Q: What does revTPSS give for ZrGe5As8 (space group I-4) (remark: doubtful: it includes the strain energy of another functional's geometry)?
A: The E_f is 0.02 eV atom⁻¹.

Q: What does r²SCAN give for trirutile-type NiTa2O6?
A: The unit-cell parameter a is 4.731 angstrom, the lattice constant c is 9.103 angstrom, the density ρ is 8.421 g/cm^3 and the mean nearest-neighbour distance is 1.990 angstrom.
Measurements on it find a = 4.7, c = 9.1 Å (trirutile).

Q: What does HSE06 give for B2 TiIr?
A: The density of states within about 0.2 eV of the Fermi energy is 0.771 states/eV per atom and the mean magnitude of the group velocity on the Fermi surface is 7.246 10⁵ m/s.

Q: What does r²SCAN give for NbMoCo (space group P2/m) (remark: doubtful: it includes the strain energy of another functional's geometry)?
A: The ΔE relative to the I4mm configuration is 77.02 meV atom⁻¹.

Task: estimate the HISS result for CuMoO4-III (remark: not the ground state).
Answer: maximum site-projected spin moment 0.802 μ_B

Q: What does r²SCAN give for NbW3Ni4Ge4 (space group Pm) ((001) plane strained biaxially by +1.5%)?
A: The density of states within about 0.4 eV of the Fermi energy is 0.436 states/eV per atom, the strain energy is 6.322 meV atom⁻¹ and the average of the two in-plane principal stresses (tension taken as positive) is 4.860 GPa.

Q: What does HSE06 give for Al4CO4 (space group Cmc21) (+2% biaxial strain in the (001) plane, other dimensions held)?
A: The average electron effective mass is 0.38 mₑ.

Task: estimate the PBEsol result for Sr2RhZnN (space group P4/mmm).
Answer: density of states within about 0.2 eV of the Fermi energy 0.419 states/eV per atom, modulus of rigidity (Hill average) 37.81 GPa, VRH Young's modulus 96.06 GPa, elastic modulus C11 117.5 GPa, elastic modulus C12 14.46 GPa and elastic modulus C13 33.60 GPa

Task: estimate the HSE06 result for ordered Mg0.75Cd0.25O (space group Cmmm).
Answer: average volume per atom 10.3 Å³/atom

Task: estimate the r²SCAN+rVV10 result for PbBi2O6 (space group P-31m) (remark: doubtful: it includes the strain energy of another functional's geometry).
Answer: E_f -1.07 eV atom⁻¹

Task: estimate the PBEsol result for SiO2 (space group P2_1/c) ((100) plane strained biaxially by -2.25%).
Answer: average volume per atom 15.8 Å³/atom
In the lab, unstrained SiO2 (P3221) shows a volume of 12.56 Å³/atom (298 K, diffraction).

Q: What does LDA give for Sr2CoO2ClI (space group I4mm)?
A: The total magnetic moment per atom is 0.34 μB per atom.

Q: What does r²SCAN give for orthorhombic CsPbBr3 (uniaxial strain ε = -0.8% along [010])?
A: The calculated smallest direct gap is 3.414 eV.

Task: estimate the PBEsol result for Au2Sn2Te3 (space group Cmce).
Answer: density of states within about 0.4 eV of the Fermi energy 0.235 states/eV per atom

Q: What does PET-OMAD-S (machine-learned potential) give for PdAlCl6 (space group P-1)?
A: The average volume per atom is 20.4 Å³/atom.

Q: What does optB88-vdW give for Pd2AlPb3 (space group Fmm2)?
A: The density of states within about 0.2 eV of the Fermi energy is 0.389 states/eV per atom.

Q: What does r²SCAN+D3(BJ) give for C22F14 (space group C2/m) (at 2 GPa) (remark: without LO-TO splitting)?
A: The maximum zone-center phonon frequency (no LO-TO splitting) is 2310 1/cm.

Task: estimate the r²SCAN result for Ti7Sn (space group I4/mmm) (remark: doubtful).
Answer: calculated band gap 0.00 eV

Task: estimate the AM05 result for Ti2AuAg (space group Pmm2).
Answer: density of states within about 0.2 eV of the Fermi energy 1.151 states/eV per atom, mean magnitude of the group velocity on the Fermi surface 2.570 10⁵ m/s, spin polarization around the Fermi energy 5.37 % and maximum site-projected spin moment 0.707 μ_B

Q: What does LDA give for CrPt4Ni3 (space group I4/mmm) (uniaxial strain ε = -1.2% along [001])?
A: The total magnetic moment per atom is 0.35 μB per atom.

Task: estimate the HSE03 result for CuFeBr2I2 (space group P1) ((001) plane strained biaxially by -1%).
Answer: total magnetic moment per atom 0.00 μB per atom

Task: estimate the PBEsol result for TiNbAu8 (space group P4/m).
Answer: E_f -0.20 eV atom⁻¹

Task: estimate the r²SCAN result for ScAl5As5Se (space group P1).
Answer: E_f -0.54 eV atom⁻¹

Q: What does EAM (force field) give for CuPdAu7 (space group P-31c)?
A: The modulus of rigidity (Hill average) is 32.87 GPa, the VRH Young's modulus is 92.57 GPa, the maximum zone-centre vibrational frequency of the computational cell is 154.4 1/cm, the ΔE relative to the P312 configuration is -0.073 meV atom⁻¹, the VRH Poisson's ratio is 0.408 and the longitudinal acoustic velocity (polycrystalline average) is 3.464 km s⁻¹.